First-principles data

When NbTa (alloy, Im-3m) is measured, the electron–phonon coupling constant is 0.78 (by McMillan's formula, from measured Tc and Debye temperature). According to r2SCAN, ordered Nb$_{0.5}$Ta$_{0.5}$ in Pm-3m has an EPC constant λ of 1.225 and a mean free path l$_e$ of conduction electrons at 300 K of 2.852 nm.
At the PBEsol level, rock-salt zirconium monocarbide in Fm-3m shows an EPC constant λ of 0.172 and a mean free path l$_e$ of conduction electrons at 300 K of 22.19 nm.